First-principles data

RbScMnCl6 (P312) by DFT-LDA => largest local spin magnetic moment μ<sub>spin</sub> 4.295 μ_B
rubidium iron selenide (RbFeSe<sub>2</sub>) (C2/c), ε<sub>biax</sub> = +1.6% in the (010) plane, all other strains zero by HSE12s => largest local spin magnetic moment μ<sub>spin</sub> 3.894 μ_B [experiment: unstrained RbFeSe2 (C2/c): ordered moment 2.66 μB (powder, for Fe, neutron diffraction)]
thallium nickel bromide (Tl<sub>2</sub>NiBr<sub>5</sub>) (I4mm) by DFT-LDA => largest local spin magnetic moment μ<sub>spin</sub> 0.597 μ_B
YVOSe2 (C2/m) by MS0 => largest local spin magnetic moment μ<sub>spin</sub> 1.898 μ_B
Br5 Cl1 Na2 V2 (Amm2) by GGA-PBEsol (remark: not the ground state; doubtful: two programs disagree under PBEsol) => largest local spin magnetic moment μ<sub>spin</sub> 2.502 μ_B
rhombohedral BFO, ε_[0001] = -1.5%, uniaxial by PBEsol+U => largest local spin magnetic moment μ<sub>spin</sub> 4.267 μ_B [experiment: unstrained BiFeO3 (rhombohedrally distorted perovskite, R3c): ordered moment 4.11 μB (single crystal, for Fe)]
ilmenite nickel titanium oxide, ε_[0001] = -1%, uniaxial by PBEsol+U (remark: not the ground state) => largest local spin magnetic moment μ<sub>spin</sub> 1.786 μ_B [experiment: unstrained NiTiO3 (R-3): ordered moment 2.3 μB (for Ni, neutron diffraction)]
caesium hexafluoroosmate(V) (R-3), ε_[1-100] = +3%, uniaxial by HSE => largest local spin magnetic moment μ<sub>spin</sub> 1.728 μ_B, strain energy per atom 0.678 meV per atom, uniaxial stress σ (positive in tension) 0.408 GPa
copper silver cobalt bromide (CuAgCoBr<sub>4</sub>) (I-4) by SOGGA => largest local spin magnetic moment μ<sub>spin</sub> 2.270 μ_B
erbium oxide fluoride (P4/nmm) by HSE => largest local spin magnetic moment μ<sub>spin</sub> 2.971 μ_B
rubidium rhodium oxide (Rb<sub>4</sub>RhO<sub>4</sub>) (C2/m) by r²SCAN => largest local spin magnetic moment μ<sub>spin</sub> 1.470 μ_B
CdNiC2O6 (R-3) by TASK => largest local spin magnetic moment μ<sub>spin</sub> 1.739 μ_B
Eu2 O2 Se1 (P-3m1), -3% strain along the [11-20] axis, no transverse cell relaxation by HSE => largest local spin magnetic moment μ<sub>spin</sub> 5.964 μ_B, strain energy per atom 9.840 meV per atom, uniaxial stress σ (positive in tension) -5.961 GPa
copper nickel oxide (CuNiO<sub>2</sub>) (C2/m) by r2SCAN+SOC (remark: doubtful) => largest local spin magnetic moment μ<sub>spin</sub> 1.528 μ_B, largest magnitude of the atomic orbital moment μ<sub>L</sub> 0.075 μ_B
AlB2-type manganese diboride, sheared by +3.38% between the [0001] and [11-20] axes by HSE (remark: doubtful: the result may have an error that comes from the set-up or the analysis) => largest local spin magnetic moment μ<sub>spin</sub> 3.600 μ_B [experiment: unstrained MnB2 (P6/mmm): ordered moment 2.6 μB (for Mn, 77 K)]
Cd2 Cl1 I5 Mn1 (Cm), ε_[100] = +1.5%, uniaxial by r²SCAN => largest local spin magnetic moment μ<sub>spin</sub> 4.531 μ_B
Br2 Gd1 H1 (P6<sub>3</sub>/mmc), constrained to the ErHBr<sub>2</sub> lattice by rVV10 => largest local spin magnetic moment μ<sub>spin</sub> 6.763 μ_B
copper(II) oxide (Pca2<sub>1</sub>), constrained to the SnO lattice by HSE => largest local spin magnetic moment μ<sub>spin</sub> 0.665 μ_B [experiment: unstrained CuO (C2/c): ordered moment 0.65 μB (for Cu)]
C2 Cu1 N2 Se2 (P-1) by LDA+U => largest local spin magnetic moment μ<sub>spin</sub> 0.431 μ_B
gadolinium zirconium oxide (Gd<sub>3</sub>ZrO) (P-4m2) by HSE => largest local spin magnetic moment μ<sub>spin</sub> 7.146 μ_B
chromium cadmium aluminum fluoride (CrCdAlF<sub>6</sub>) (P312), constrained to the CrCdInF<sub>6</sub> lattice by TASK => largest local spin magnetic moment μ<sub>spin</sub> 3.032 μ_B
K2MnCl5Br (I4mm) by r²SCAN => largest local spin magnetic moment μ<sub>spin</sub> 3.037 μ_B
VNb intermetallic (Fd-3m), constrained to the TaNb lattice by BEEF-vdW (remark: doubtful) => largest local spin magnetic moment μ<sub>spin</sub> 0.610 μ_B
Ag1 As1 Cu1 O4 (I-4) by GGA-PBEsol => largest local spin magnetic moment μ<sub>spin</sub> 0.497 μ_B
Br1 F5 Mn1 Rb2 (I4mm) by GGA-PBEsol => largest local spin magnetic moment μ<sub>spin</sub> 2.521 μ_B
fluorite-type chromium(IV) oxide (Fm-3m) by DFT-LDA => largest local spin magnetic moment μ<sub>spin</sub> 1.985 μ_B
F3 I1 Mn2 (Cm) by r2SCAN+D3(BJ) (remark: not the ground state) => largest local spin magnetic moment μ<sub>spin</sub> 4.220 μ_B
silver copper fluoride (AgCuF<sub>6</sub>) (P312), sheared by +2.4% between the [11-20] and [1-100] axes by SCAN+rVV10 => largest local spin magnetic moment μ<sub>spin</sub> 1.067 μ_B
CdI2-type vanadium(II) iodide, ε_[1-100] = -3%, uniaxial by DFT-LDA => largest local spin magnetic moment μ<sub>spin</sub> 2.663 μ_B, strain energy per atom 5.077 meV per atom, uniaxial stress σ (positive in tension) -1.792 GPa
scandium niobium vanadium oxide (Sc<sub>2</sub>NbVO<sub>7</sub>) (Cm) by HSE => largest local spin magnetic moment μ<sub>spin</sub> 1.544 μ_B
alpha-O (C2/m), at 4.5 GPa by HSE06+D3 => largest local spin magnetic moment μ<sub>spin</sub> 0.831 μ_B
Cr1 F6 Sb1 (R-3), sheared by +4.5% between the [1-100] and [0001] axes by HSE => largest local spin magnetic moment μ<sub>spin</sub> 2.594 μ_B, strain energy per atom 3.147 meV per atom, shear stress component 1.489 GPa